FePt3 in P4/mmm
functional: LDA
net spin moment: 0.0 Bohr magnetons per atom
experimental value: Fe0.25Pt0.75 (alloy, Fm-3m): saturation moment per atom = 0.94 μB (4.2 K, magnetization)